First-principles data

We ran LDA on a two-dimensional crystal of alpha-stannous oxide (3-layer) and found that its calculated electronic band gap is 0.54 eV. As measured, SnO (P4/nmm) has an optical gap of 4.2 eV (nanostructure, 1 layer, electron energy-loss onset).
When a two-dimensional crystal of InSbTe$_{3}$ (#160) (1L) is calculated with LDA, the calculated electronic band gap is 0.23 eV.
We ran HSE06 on CaInAs (#160) and found that its calculated electronic band gap is 0.00 eV.
We ran PBE on the (100) face of TiIrSi$_{2}$ (#31) (7.9 Å thick film) and found that its calculated electronic band gap is 0.00 eV.
We ran PBE on the (110) face of sphalerite zinc(II) selenide (8.0 Å thick film) and found that its calculated electronic band gap is 2.05 eV. When bulk ZnSe (zincblende, F-43m) is measured, the band gap is 2.67 eV.
We ran PBE on the (11-20) surface of Li2MgSnGe2 (R3m) (6.8 Å film) and found that its calculated electronic band gap is 0.00 eV.
We ran PBE0 on triclinic ordered HfSnTe1.5S0.5Se2 (No. 1) and found that its calculated electronic band gap is 1.92 eV.
When the (11$\bar{2}$0) face of Cd$_{2}$HgS$_{2}$Te (#156) (4.3 Å thick film) is calculated with HSEsol, the calculated electronic band gap is 2.57 eV.
We ran HSE06 on RuGe (#221) and found that its calculated electronic band gap is 0.00 eV. As measured, RuGe (B20 cubic, P213) has a band gap of 0.15 eV (ceramic, electrical resistivity).
We ran HSE06 on a two-dimensional crystal of ordered HfS$_{0.75}$Se$_{1.25}$ and found that its calculated electronic band gap is 1.43 eV.
We ran LDA on Hf3TiO8 (Immm) and found that its calculated electronic band gap is 2.65 eV.
We ran PBE on a (110) slab of zinc(II) oxide (thickness ≈ 10 Å, Mg substituted for the outermost Zn) and found that its calculated electronic band gap is 1.40 eV.
When Pd$_{3}$Ga (#221) is calculated with PBE, the calculated electronic band gap is 0.00 eV.
When CoGa$_{2}$ (#123) is calculated with vdW-DF-cx, the calculated electronic band gap is 0.00 eV.
When ordered Mg$_{0.25}$Cd$_{0.25}$Zn$_{0.5}$S (#156) is calculated with HSE06@PBE, the calculated electronic band gap is 2.76 eV.
When Hf$_{8}$BN$_{3}$O$_{4}$ (#166) is calculated with AM05, the calculated electronic band gap is 0.00 eV.
When a (001) slab of ZrPt (with a thickness of about 8 Å) is calculated with PBEsol, the calculated electronic band gap is 0.00 eV.
When the (11$\bar{2}$0) face of InGaAlAs$_{3}$ (#156) (8.1 Å thick film) is calculated with HSE06@PBE, the calculated electronic band gap is 1.69 eV.
When cobalt diiodide (#164) is calculated with LDA (VWN), the calculated electronic band gap is 0.00 eV.
We ran B3LYP+D3(BJ)-ATM on the (0001) face of ilmenite-type LN (18.9 Å thick film) and found that its calculated electronic band gap is 5.85 eV. In experiments on bulk LiNbO3 (R3c), the band gap is 3.76 eV (powder, diffuse reflectance).
When the (010) face of Cd$_{2}$ZnSeTe$_{2}$ (#44) (4.3 Å thick film) is calculated with PBE0@PBE, the calculated electronic band gap is 3.09 eV.
When orthorhombic indium monosulfide is calculated with HSE06@PBE, the calculated electronic band gap is 1.53 eV. In the lab, InS (Pnnm) shows a band gap of 2.07 eV (β, orthorhombic, indirect).
We ran PBEsol on the (11$\bar{2}$0) face of InNbSi$_{2}$ (#160) (5.2 Å thick film) and found that its calculated electronic band gap is 0.00 eV.
When a (10$\bar{1}$0) slab of AuZnGa (~12 Å thick, indexed on the ordered crystal's axes, outermost Au replaced by Hg) is calculated with PBEsol, the calculated electronic band gap is 0.00 eV.